Calculated properties

[r²SCAN] Cu6Se8SnW in F-43m: average electron effective mass = 0.10 m₀
[vdW-DF] YGaI2Cl2 in P-1 (remark: doubtful): average electron effective mass = 1.35 m₀
[r²SCAN+D3(BJ)] moschelite (HgI) in I4/mmm, at a pressure of 0.5 GPa: mean atomic volume = 35 Å3/atom; vs experiment: HgI (I4/mmm) at ambient pressure: volume 35.39 Å³/atom (diffraction)
[optPBE-vdW] Hf2Mn3Nb in R-3m: electronic DOS in a window of about ±0.2 eV centered on the Fermi energy = 0.909 states/eV per atom, electron spin polarization in an energy window around E_F = 24.73 %, largest local magnetic moment (spin contribution) = 1.142 μ_B
[rSCAN] CdCs2MgP2 in P-4m2 (remark: doubtful: it includes the strain energy of another functional's geometry): formation enthalpy = -0.6 eV/atom
[PBEsol] CrN6Nb3Zr2 in P3m1, AFM, alternating (0001) planes: magnetic moment per atom = 0.0 μB per atom
[SevenNet-0 (machine-learned potential)] Al4NbNi3Ru2 in P4mm: mean atomic volume = 13 Å3/atom
[r²SCAN] AgIn9Ni5 in P31m, (0001) plane strained biaxially by +2%: electronic DOS in a window of about ±0.4 eV centered on the Fermi energy = 0.315 states/eV per atom, mean in-plane normal stress in the tension-positive convention = 3.383 GPa
[r²SCAN] HgPbSe4Sn2 in Imma, ordered Imma structure with 46% unlike-atom pairs: formation enthalpy = -0.4 eV/atom
[MACE-MPA-0 (machine-learned potential)] TiCo4Ga3 in Pmmm (remark: without LO-TO splitting): top zone-centre optical mode = 271 cm-1
[HSE06+D3] C2N4O4S3 in C2/c, (001) plane strained biaxially by -2%: largest N–ligand distance in the first coordination shell = 1.563 angstrom, lattice strain Δd/d_0 of the (001) planes = 1.212 %
[TM] Co2MnPt9 in P4/mmm: electronic DOS in a window of about ±0.4 eV centered on the Fermi energy = 0.835 states/eV per atom, electron spin polarization in an energy window around E_F = -8.61 %, largest local magnetic moment (spin contribution) = 3.755 μ_B
[r²SCAN+D3(BJ)] C8H8I4 in P21/c: mean atomic volume = 15 Å3/atom
[MACE-MPA-0 (machine-learned potential)] BaMn2PSb in I4mm: mean atomic volume = 21 Å3/atom
[SevenNet-0 (machine-learned potential)] CrS in P63/mmc (remark: not the ground state): single-crystal elastic constant C44 = 46.03 GPa, polycrystalline Poisson's ratio ν (Hill average) = 0.260, longitudinal sound speed in the polycrystalline material = 5.065 km s⁻¹, speed of sound (shear waves, polycrystal) = 2.885 km s⁻¹, θ_D^el = 390.6 K
[MACE-MPA-0 (machine-learned potential)] Au4NiGa in Cmmm: Hill-averaged shear modulus G_H = 24.74 GPa, polycrystalline Young's modulus (Hill) = 69.76 GPa, polycrystalline Poisson's ratio ν (Hill average) = 0.410, longitudinal sound speed in the polycrystalline material = 3.228 km s⁻¹, speed of sound (shear waves, polycrystal) = 1.263 km s⁻¹, θ_D^el = 167.9 K